PBE run on ordered AlSb0.5As0.5 (P-4m2, No. 115), superlattice, 1/1 stacking finished: average electron effective mass = 0.11 mₑ
GFN1-xTB (tight binding) run on MoWSe2S2 (P3m1, No. 156), superlattice, 2/2 stacking finished: computed energy band gap = 0.99 eV [experiment: MoWSe2S2 (alloy, P63/mmc): optical gap 1.74 eV (nanostructure, UV-Vis absorbance)]
PBE run on K2CdPbPSb (Pc), 2 + 2 superlattice finished: E_f = -0.27 eV per atom
PBEsol run on SnCdNP (P3m1, No. 156) finished: N(E) within ~0.4 eV of EF = 0.464 states/eV per atom
PBEsol run on Pb2Sn2Se2TeS (P4/mmm, No. 123), superlattice, 2/2 stacking (remark: doubtful: it includes the strain energy of another functional's geometry) finished: E_f = -0.40 eV per atom
r2SCAN run on scandium orthoniobate (ScNbO4) (Cmmm, No. 65) finished: average electron effective mass = 0.89 mₑ
PBEsol run on Al4NiRhCu2 (Pmm2, No. 25) finished: cell volume per atom = 12.7 Å3/atom
PBE+D3(BJ) run on WS2 (P63/mmc) finished: harmonic mean of the directional hole effective masses = 0.634 mₑ [experiment: WS2 (single layer, P63/mmc): hole mass 0.39 m_e (monolayer, film, 300 K, parabolic fit of ARPES bands)]